Calculations on beta-germanium(IV) nitride in P6$_{3}$/m with HSE06 yield a calculated largest spacing between adjacent energy levels near the Fermi level of 3.236 eV and a calculated HOMO-LUMO energy gap ΔE$_{HL}$ of 3.236 eV.

Calculations on a neutral oxygen vacancy (site 1 of 9) in monoclinic Ba$_{2}$SrTi$_{3}$O$_{9}$ in Pm (cell size N$_{atoms}$ = 30) with HSE06 (remark: doubtful: the moment doesn't fit the electron count, so bands are partly filled on this k-mesh) yield a calculated largest spacing between adjacent energy levels near the Fermi level of 2.081 eV, a calculated HOMO-LUMO energy gap ΔE$_{HL}$ of 0.000 eV, a total magnetic moment per cell of 1.5 Bohr magnetons and a highest spin magnetic moment among all atomic sites of 0.220 Bohr magnetons.

With HSE06@PBE, we obtain for a neutral sulfur vacancy (next to 3 Mo) in trigonal WMoS$_{2}$Se$_{2}$ in P3m1 (cell size N$_{atoms}$ = 24) a calculated largest spacing between adjacent energy levels near the Fermi level of 0.618 eV and a calculated HOMO-LUMO energy gap ΔE$_{HL}$ of 0.618 eV. In experiments on WMoS2Se2 (alloy, P63/mmc), the optical gap is 1.74 eV (nanostructure, UV-Vis absorbance).

With PBE, we obtain for a zinc dopant on a gallium site (site 4 of 4) in triclinic Ga$_{2}$AlAs$_{3}$ in P1 (sublattice concentration 1/8) a calculated largest spacing between adjacent energy levels near the Fermi level of 0.500 eV and a calculated HOMO-LUMO energy gap ΔE$_{HL}$ of 0.000 eV.

Calculations on a neutral Cu interstitial in InGaAl4N6 in Cm (36-atom cell) with revTPSS yield a calculated largest spacing between adjacent energy levels near the Fermi level of 1.707 eV and a calculated HOMO-LUMO energy gap ΔE$_{HL}$ of 0.000 eV.

With HSE06@PBE, we obtain for a 2D form of Sb$_{4}$SeTe$_{5}$ a calculated largest spacing between adjacent energy levels near the Fermi level of 0.932 eV and a calculated HOMO-LUMO energy gap ΔE$_{HL}$ of 0.932 eV.

Calculations on trigonal AlPb$_{11}$S$_{4}$Se$_{4}$Te$_{4}$ in P3m1 with PBEsol yield a calculated largest spacing between adjacent energy levels near the Fermi level of 0.449 eV and a calculated HOMO-LUMO energy gap ΔE$_{HL}$ of 0.000 eV.

Calculations on neutral potassium on the rubidium site in rhombohedral RbKH$_{2}$ in R-3m (cell size N$_{atoms}$ = 28) with HSE06 yield a calculated largest spacing between adjacent energy levels near the Fermi level of 4.247 eV and a calculated HOMO-LUMO energy gap ΔE$_{HL}$ of 4.247 eV.

Calculations on orthorhombic HfSn$_{3}$O$_{8}$ in Cmmm with LDA (VWN) yield a calculated largest spacing between adjacent energy levels near the Fermi level of 1.537 eV and a calculated HOMO-LUMO energy gap ΔE$_{HL}$ of 1.537 eV.

Calculations on Cd substituting for In in In2S3 in R-3c (1 in 12) with PW91 (remark: doubtful) yield a calculated largest spacing between adjacent energy levels near the Fermi level of 0.758 eV and a calculated HOMO-LUMO energy gap ΔE$_{HL}$ of 0.000 eV. When undoped In2S3 (β, I41/amd) is measured, the band gap is 2.0 eV (direct).

With LDA, we obtain for monoclinic GaAl$_{2}$PAs$_{2}$ in Cm a calculated largest spacing between adjacent energy levels near the Fermi level of 1.333 eV and a calculated HOMO-LUMO energy gap ΔE$_{HL}$ of 1.333 eV.

With PBEsol, we obtain for a neutral cadmium vacancy (site 4 of 4) in trigonal Cd$_{4}$SeTe$_{3}$ in P3m1 (cell size N$_{atoms}$ = 32) a calculated largest spacing between adjacent energy levels near the Fermi level of 0.364 eV and a calculated HOMO-LUMO energy gap ΔE$_{HL}$ of 0.000 eV.